| Crystal | Space group | System | Theory | Remark | Result | observed |
|---|---|---|---|---|---|---|
| Cu2GaAlS4 | I-4 | neutral Cu vacancy (site 2 of 2), under +2.25% of biaxial strain in the (001) plane, 32-atom cell | PBE | doubtful: the moment doesn't fit the electron count, so bands are partly filled on this k-mesh | calculated largest E_g near the Fermi energy 1.228 eV; calculated energy gap between occupied and unoccupied states 0.000 eV | - |
| GaAlAs2 | #1 | - | optB88-vdW | - | calculated largest E_g near the Fermi energy 1.157 eV; calculated energy gap between occupied and unoccupied states 1.157 eV | - |
| BaCaTi2O6 | Amm2 | Sr substituting for Ba, 1 in 4 | HSE06 | - | calculated largest E_g near the Fermi energy 3.637 eV; calculated energy gap between occupied and unoccupied states 3.637 eV | - |
| MgZn4O5 | #160 | - | HSE06@PBE | - | calculated largest E_g near the Fermi energy 2.753 eV; calculated energy gap between occupied and unoccupied states 2.753 eV | Mg0.2Zn0.8O (wurtzite, P63mc): band gap = 3.58 eV (film, 300 K, UV-Vis transmittance and reflectance) |
| chalcopyrite magnesium silicon nitride | - | Vac_Si× defect, simulation box of 32 atoms | PBE0 | doubtful | calculated largest E_g near the Fermi energy 2.534 eV | undoped MgSiN2 (Pna21): band gap = 5.6 eV (X-ray emission and absorption) |
| bismuth oxyselenide | #139 | - | PBEsol | - | calculated largest E_g near the Fermi energy 0.437 eV; calculated energy gap between occupied and unoccupied states 0.437 eV | - |
| tetragonal perovskite lead titanate | - | Vac_Pb× defect, simulation box of 30 atoms | HSEsol | - | calculated largest E_g near the Fermi energy 1.415 eV; calculated energy gap between occupied and unoccupied states 1.322 eV | - |
| Ba2SbI | P3m1 | neutral Sb-on-I antisite, 36-atom cell | HSE06 | - | calculated largest E_g near the Fermi energy 1.486 eV; calculated energy gap between occupied and unoccupied states 0.544 eV; total spin moment m_s of the cell 2 Bohr magnetons; maximum local spin moment 0.567 Bohr magnetons | - |
| chalcopyrite silver aluminum selenide | - | Hg_Al defect, sublattice concentration 1/8 | PBE | - | calculated largest E_g near the Fermi energy 0.891 eV; calculated energy gap between occupied and unoccupied states 0.000 eV | undoped AgAlSe2 (I-42d): band gap = 2.55 eV |
| Si2SnGe | P-4m2 | - | SCAN | - | calculated largest E_g near the Fermi energy 0.322 eV; calculated energy gap between occupied and unoccupied states 0.322 eV | - |
| Si2GeN4 | #11 | - | PBE | - | calculated largest E_g near the Fermi energy 3.493 eV; calculated energy gap between occupied and unoccupied states 3.493 eV | - |
| Si7Ge | #215 | Ga_Ge defect, sublattice concentration 1/4 | r2SCAN | - | calculated largest E_g near the Fermi energy 0.572 eV; calculated energy gap between occupied and unoccupied states 0.000 eV | - |